HfZrSi2, slab cut parallel to the (100) plane, thickness: approx. 11 Å, indexing: ordered cell; PBE; average DOS within approximately ±0.2 eV of the Fermi level: 0.531 states/eV per atom
Ba2HfZrO6 (No. 123), neutral Li_i center, cell size N_atoms = 30; PBEsol; maximum host-atom displacement: 0.394 Å
zinc blende ZnTe; bond-order (force field); mean atomic volume: 27.4 Å3/atom; vs lab value: volume = 28.08 Å³/atom (diffraction)
rutile titanium dioxide(101) surface, 7.4-Å-thick slab; SevenNet-l3i5 (machine-learned potential); specific surface energy: 1.02 J m-2; vs lab value: TiO2 (rutile, P42/mnm): mean surface energy = 2.2 J/m² (calorimetry)
hexagonal GaTe (P63/mmc), sheet, 2 layers; PBE+D3; electron affinity (EA): 4.03 eV
TiTaC(110) surface (No. 74), 4.3-Å-thick slab; r²SCAN; work function Φ: 4.15 eV
NaCuCl2(11-20) surface (No. 156), 8.1-Å-thick slab; HSE06; calculated lowest direct band-gap energy E_dir: 3.755 eV
InAlO3(100) surface (No. 12), 6.3-Å-thick slab; PBE; electron affinity (EA): 4.14 eV
WMoSe4 (No. 187), neutral V_Mo center, 24-atom cell, chemical potentials of the pure elements; PBE (remark: doubtful: it includes the strain energy of another functional's geometry); energy of formation: 4.94 eV
SiTe2 (silicon ditelluride), neutral Si_Te center in a sheet, tellurium-rich, 36 atoms/cell; PBE (remark: doubtful); energy of formation: 0.15 eV
hexagonal diamond silicon; Tersoff (force field); bulk modulus: 99 GPa; vs lab value: Si (cubic diamond, Fd-3m): bulk modulus = 98 GPa (298 K)
fcc scandium; LDA; bulk modulus: 59 GPa; vs lab value: Sc (P63/mmc): bulk modulus = 56.7 GPa (298 K)